With PBE+D3(BJ), we obtain for AlB7N8 (Imm2) an atomic volume of 9.7 Å3/atom.
With PET-MAD-S 1.6 (machine-learned potential), we obtain for TaVN2 (P-6m2) (at 12 GPa) an atomic volume of 9.4 Å3/atom.
Calculations on L10 NiCu (P4/mmm) with PET-OMat-S (machine-learned potential) yield an atomic volume of 11.2 Å3/atom.
With rVV10, we obtain for ordered Sn0.25Ge0.75S0.5Se0.5 (Pm) an atomic volume of 24.5 Å3/atom.
With MACE-MPA-0 (machine-learned potential), we obtain for FeSO4 (Pnma) (+2% uniaxial strain along [001]) an atomic volume of 12.6 Å3/atom. Experimentally, unstrained FeSO4 (Pnma) has a volume of 11.81 Å³/atom (293 K, diffraction).
With SevenNet-l3i5 (machine-learned potential), we obtain for the niobium aluminum carbide Nb2Al3C4 (P6_3/mmc) an atomic volume of 11.4 Å3/atom.
With LDA, we obtain for the sodium tantalum oxide NaTaO3 (R3c) an atomic volume of 11.5 Å3/atom. In the lab, NaTaO3 (Pnma) shows a volume of 12.54 Å³/atom (diffraction).
With r²SCAN, we obtain for the tungsten niobium chromium nitride W2NbCrN4 (P3m1) ((0001)-plane biaxial strain: -1%) an atomic volume of 9.7 Å3/atom.
Calculations on the bismuth telluride BiTe (P-3m1) ((0001)-plane biaxial strain: +0.8%) with GFN1-xTB (tight binding) yield an atomic volume of 31.1 Å3/atom. As measured, unstrained BiTe (P-3m1) has a volume of 33.89 Å³/atom (diffraction).
Calculations on the ruthenium iridium silicide RuIr3Si8 (C2/m) with GGA-PBE yield an atomic volume of 15.6 Å3/atom.
Calculations on the lanthanum silver oxide LaAgO3 (Pm-3m) (pressurized to 15 GPa) with GGA-PBE yield an atomic volume of 12.7 Å3/atom.
Calculations on ordered Sn0.125Ge0.75Si0.125 (P3m1) (+1.5% [0001] uniaxial strain) with PET-MAD-S 1.6 (machine-learned potential) yield an atomic volume of 24.3 Å3/atom.